Calculated properties

MACE-MPA-0 (machine-learned potential) predicts that CoPt2Fe in Pmmm has an incompressibility of 214 GPa.
PBE gives HfN in Fm-3m (on the lattice of TiN) an incompressibility of 555 GPa. In the lab, unstrained HfN (rock salt, Fm-3m) shows a bulk modulus of 306 GPa.
PET-OMAD-S (machine-learned potential) predicts that HfTa2NbC4 in P2/m has an incompressibility of 280 GPa.
PBE+D3(BJ) gives BiLiOS in P4/nmm an incompressibility of 74 GPa.
rigid-ion Morse (force field) gives zirconium germanate (ZrGeO4) in R-3m an incompressibility of 101 GPa. Experimentally, ZrGeO4 (I41/a) has a bulk modulus of 238 GPa (high-pressure angle-dispersive powder X-ray diffraction).
PET-OMat-S (machine-learned potential) predicts that barium iron niobate (Ba2FeNbO6) in P4/mmm (remark: not the ground state) has an incompressibility of 139 GPa.
PET-OMat-S (machine-learned potential) predicts that TiNbCN in P3m1 has an incompressibility of 250 GPa.
PET-OMat-S (machine-learned potential) gives Na4HgAs2 in R-3m an incompressibility of 21 GPa.